Within PBEsol, LiNbS2 in P3m1 is found to have a V/N of 16 A^3/atom. Measurements on LiNbS2 (P63/mmc) find a volume of 15.49 Å³/atom (diffraction).
MgZn4S5 in R3m (external pressure of 8 GPa) was studied in LDA, where its a equals 3.681 Å, its lattice parameter c equals 45.34 Å, its D_calc equals 4.176 g/cc, its mean NN distance equals 2.246 Å, its smallest first-neighbour distance of magnesium equals 2.308 Å and its longest Mg bond length in the first coordination shell equals 2.347 Å.
Within PBE, Ga4PAs3 in I-42m (-4.5% biaxial strain in the (001) plane) is found to have an a of 5.430 Å, a lattice parameter c of 11.79 Å, a D_calc of 5.108 g/cc, a mean NN distance of 2.391 Å, a smallest first-neighbour distance of phosphorus of 2.361 Å and a longest P bond length in the first coordination shell of 2.361 Å.
Within PBEsol, SnSi5C6 in P3m1 is found to have a hole effective mass (harmonic mean over directions) of 0.608 mₑ.
Within PBEsol, a 2D form of WS2 (+2% in-plane biaxial strain) is found to have a mean NN distance of 2.417 Å, a thickness t measured between outermost atomic centres of 3.441 Å, a smallest first-neighbour distance of tungsten of 2.392 Å and a longest W bond length in the first coordination shell of 2.787 Å.
ScAlN2 in P-3m1 was studied in PBEsol (remark: without LO-TO splitting), where its maximum zone-center phonon frequency (no LO-TO splitting) equals 748 cm^-1.
PtCoO2 delafossite was studied in PBE, where its a equals 2.854 Å, its lattice parameter c equals 17.90 Å, its D_calc equals 11.29 g/cc and its mean NN distance equals 1.938 Å. In the lab, it shows a = 2.82, c = 17.8 Å (delafossite).
L12 MgAg3 in Pm-3m was studied in CHGNet 0.3.0 (machine-learned potential), where its V/N equals 18 A^3/atom. Measurements on MgAg3 (Pm-3m) find a volume of 17.34 Å³/atom (diffraction).
Within PBE, LiCl in P6_3mc is found to have a computed smallest direct gap of 5.931 eV. In experiments on LiCl (Fm-3m), the band gap is 9.5 eV (approximate, exciton absorption not clearly separated, optical absorption).
ZrGeO4 in P-4m2 (at 6 GPa) was studied in LDA (remark: doubtful), where its hole effective mass (harmonic mean over directions) equals 1.456 mₑ.
HfZrTa2O8 in Pm (uniaxially strained by -4.5% along [100], zero transverse strain) was studied in r²SCAN, where its mean NN distance equals 2.046 Å, its smallest first-neighbour distance of hafnium equals 2.044 Å and its longest Hf bond length in the first coordination shell equals 2.179 Å.
A 2D form of CoO2 (+3.2% in-plane uniaxial strain perpendicular to the shortest lattice vector, other dimensions fixed) was studied in PBEsol, where its mean NN distance equals 1.865 Å, its thickness t measured between outermost atomic centres equals 1.821 Å, its smallest first-neighbour distance of oxygen equals 1.865 Å and its longest O bond length in the first coordination shell equals 1.886 Å.
CuGaO2 in I4mm (at 4 GPa) was studied in r²SCAN+D3(BJ), where its mean carrier speed at the Fermi energy equals 3.794 10⁵ m/s.
SnO2 in P4_2/nmc was studied in revPBE, where its V/N equals 12 A^3/atom. When SnO2 (P42/mnm) is measured, the volume is 11.92 Å³/atom (diffraction).
Within PET-MAD-S 1.6 (machine-learned potential), CdZn2S3 in P3m1 (under biaxial strain of +1.2% in the (0001) plane) is found to have a V/N of 22 A^3/atom.
gamma-Ge3N4 in Fd-3m was studied in PBE+D3 (remark: doubtful: it includes the strain energy of another functional's geometry), where its relative energy vs. the P31c polymorph equals 64.95 meV atom⁻¹.
calcite (CaCO3) (applied [1-100]–[0001] shear of +1.5%) was studied in LAK (remark: doubtful), where its hole effective mass (harmonic mean over directions) equals 2.667 mₑ.
Within r²SCAN+D3(BJ), Li4CaCdSn2 in R-3m is found to have a DOS within ~0.2 eV of E_F of 0.209 states/eV per atom.
PdZnP4 in Pc was studied in PET-MAD-S 1.6 (machine-learned potential), where its bulk elastic modulus equals 96 GPa.
RbKS3 in Cmc21 (+3% uniaxial strain along [001]) was studied in PBEsol (remark: doubtful), where its longest K bond length in the first coordination shell equals 3.755 Å.
Within HSE06@PBE, AgLaO2 in R-3m is found to have a computed smallest direct gap of 4.182 eV.
Cd2Bi2Te5 in P-3m1 (uniaxial [1-100] strain of -0.75%) was studied in rev-vdW-DF2, where its computed bandgap energy equals 0.0 eV.
SnHgSeTe in Pmm2 (uniaxial [010] strain of +3%) was studied in rSCAN, where its computed bandgap energy equals 0.0 eV.
TiTaSi2 in Pmm2 was studied in PET-MAD-S 1.6 (machine-learned potential), where its frequency of the lowest Γ-point optical mode (negative values denote imaginary frequencies) equals 134.1 cm^-1.